Simulation summary

According to PBEsol, Hf2Zr4CB5 (P3m1) has a lattice parameter a of 3.380 Å, a unit-cell parameter c of 16.82 Å, a calculated density of 7.866 g/cc, an average nearest-neighbor distance of 2.385 Å, a distance from hafnium to the closest atom in its first coordination shell of 2.329 Å and a maximum first-shell Hf–neighbour separation r_max of 2.442 Å.
According to PBE, hexagonal ruthenium silicide (Ru₇Si₄) (P-6m2, no. 187) has a D(E) averaged from about 0.4 eV below to about 0.4 eV above E_F of 0.987 states/eV per atom.
According to PBE, rhombohedral BaTiO3 (R3m) (-1% uniaxial strain along [0001]) has a volume of 13.4 Å3/atom. Experiment gives unstrained BaTiO3 (R3m) a volume of 12.84 Å³/atom (diffraction).
At the r2SCAN level, rhombohedral hafnium niobium nitride (Hf₄NbN₅) (R-3m, no. 166) (keeping the Ti₄NbN₅ lattice) shows a D(E) averaged from about 0.2 eV below to about 0.2 eV above E_F of 0.277 states/eV per atom.